aubertite (CuAl(SO4)2Cl·14H2O): theory against experiment

### Density
| source | value | notes |
|---|---|---|
| expt. | 1.815 g/cm³ | aubertite |
| expt. | 1.82 g/cm³ | aubertite |
| expt. | 1.83 g/cm³ | aubertite, calculated from X-ray cell |
| r2SCAN+rVV10 | 1.9 g/cm³ | calculated |
| r2SCAN+U+rVV10 | 1.9 g/cm³ | calculated |

### Volume
| source | value | notes |
|---|---|---|
| expt. | 9.32 Å³/atom | diffraction |
| r2SCAN+rVV10 | 9.07 Å³/atom | calculated |
| r2SCAN+U+rVV10 | 9.07 Å³/atom | calculated |